compound  space group  method  E_form [eV/atom]  lab value
rhombohedral yttrium oxyfluoride  -  r²SCAN  -4.21  formation enthalpy -1235 kJ/mol, or -4.266 eV/atom (powder, 298 K, oxide melt drop solution calorimetry)
MgNiGeO4  Imma, no. 74  r²SCAN+U+rVV10  -2.13  -
K3Ba2N  P-3m1, no. 164  r²SCAN  -0.24  -
Ni5Ag7Zn2Al2Ge2  P4/mmm, no. 123  r²SCAN  -0.18  -